Calculated properties

- NiAs-type SV (P6_3/mmc, hexagonal): DFT (r2SCAN) mean atomic volume 13 Å3/atom [experiment: volume = 14.21 Å³/atom (diffraction)]
- tetragonal Li2MgSiTe4 (I-42m, tetragonal): DFT-PBEsol mean atomic volume 30 Å3/atom
- triclinic Ga2SSe3Zn (P1, triclinic): hybrid DFT (HSE06) calculated electronic band gap 2.7 eV
- triclinic Cl2GaI2Y (P-1, triclinic), +1% biaxial strain in the (001) plane: r²SCAN+rVV10 d_max from Ga to its first coordination shell 3.288 angstrom, lattice strain Δd/d_0 of the (001) planes -0.851 %
- Ba3GaAlSn2 (Imm2): DFT (r2SCAN) a 4.604 angstrom, lattice parameter b 5.257 angstrom, c lattice constant 20.56 angstrom, density 4.979 g/cm3, average nearest-neighbor distance 3.059 angstrom
- cubic Cu7Sb (Fm-3m, cubic): SevenNet-0 (machine-learned potential) mean atomic volume 13 Å3/atom
- tetragonal Ag6Pt (I4/mmm, tetragonal), on the lattice of NiAg6: DFT-PBEsol average nearest-neighbor distance 2.792 angstrom, average distance from the Pt site to its 12 nearest neighbors 2.793 angstrom
- monoclinic Al15La3O37Ti5 (Cc, monoclinic): HISS calculated electronic band gap 3.9 eV
- CoPtNi2 (I-4m2): DFT-PBEsol mean atomic volume 12 Å3/atom
- Cs2NaNF6 (Fm-3m), at 9 GPa: WC mean atomic volume 13 Å3/atom
- rhombohedral AgCu4Ni2Ru (R-3m, rhombohedral): DFT (r2SCAN) E_form 0.2 eV atom⁻¹
- hexagonal AgCu5 (P-62m, hexagonal): DFT-PBEsol lowest zone-center optical phonon frequency (negative if imaginary) 102.7 cm^-1